HSE06 predicts that Hf1 O6 Po2 in Immm, #71 has a magnetization M of 0.00 μB/atom.
r2SCAN, static, by perturbation theory gives Mo3 O12 Rb2 Se1 in R3m, #160 a static powder d_eff of 12.19 pm/V and a max. static d_eff (all polarizations parallel) of 16.17 pm/V.
revTPSS predicts that Fe3Cu in Fm-3m has a magnetization M of 1.89 μB/atom.
r2SCAN+rVV10 gives Ag1 Ga1 Hg2 Te4 in Pmn21, #31 a shear modulus of 15 GPa and an elastic modulus of 40 GPa.
r2SCAN+D4 gives MoTe2 (molybdenum(IV) telluride) in C2/m, #12 a bulk modulus of 36 GPa. In the lab, MoTe2 (P63/mmc) shows a bulk modulus of 39.4 GPa (by x-ray diffraction under pressure, on a powder).
r2SCAN+rVV10 gives Sr3PbSe2S2 in P4/mmm an atomic volume of 28.5 Å³ per atom.
r2SCAN gives SiS2 (silicon(IV) sulfide) in I213, #199 a ρ_calc of 1.79 g/cm^3, a decomposition energy ΔEd (compound minus competing phases) of 30 meV per atom and an atomization energy per atom of 4.26 eV/atom. Measurements on SiS2 (Ibam) find a density of 2020 kg/m³, or 2.02 g/cm³ (298 K) and a cohesive energy of 4.21 eV per atom (heats of formation).
r2SCAN+rVV10 predicts that As2 Cd1 Mg1 Zn1 in P3m1, #156 has a shear modulus of 24 GPa and an elastic modulus of 63 GPa.
vdW-DF3-opt2 predicts that Ge2 Se2 Te1 in P4/nmm, #129 has a ρ_calc of 5.63 g/cm^3, a decomposition energy ΔEd (compound minus competing phases) of 79 meV per atom and a density of states at the Fermi level of 0.20 per eV per atom.
r2SCAN+U predicts that Cu3 O4 in P21/c, #14 has an atomic volume of 10.9 Å³ per atom.
r2SCAN predicts that the (110) surface of ScCo4Cd in F-43m has an E_surf of 1.97 J/m2.
r2SCAN predicts that the Co3 Ir1(20-21) surface in P63/mmc, #194 has a vacuum work function of 4.90 eV.
r2SCAN gives As1 Cu1 Lu1 O1 in P4/nmm, #129 a photon-energy span of the optically clear window above the lowest-lying plasmon mode of 0.32 eV, a width of the hyperbolic energy window of 0.54 eV, a chroma of 11, a perceptual lightness L* of 46, an a* of 1 and a CIELAB b* of -11.
PBE0 predicts that H4 K2 Pt1 in P4/mmm, #123 has an enthalpy of formation of -0.48 eV/atom.
r2SCAN predicts that BaRe2Si2 in Fddd (remark: the magnetic order is undecided) has a magnetization M of 0.27 μB/atom.
r2SCAN predicts that Na5Ca2N in R-3m (spin-orbit: if heavy) has a phonon contribution to the resistivity at room temperature along the best-conducting axis of 3.48 μΩ cm, a resistivity anisotropy ρ_max/ρ_min of 34.52, a phonon-limited resistivity at 77 K from the Ziman formula (r2SCAN, including any spin-orbit correction) of 0.93 μΩ cm, a temperature coefficient of the phonon-limited resistivity at room temperature (r2SCAN, with any spin-orbit correction) of 0.358 % per K, an electron Drude lifetime τD at room temperature from r2SCAN, with spin–orbit correction if any of 45.5 fs and a plasma frequency (r2SCAN, with any SOC correction) of 4.58 eV.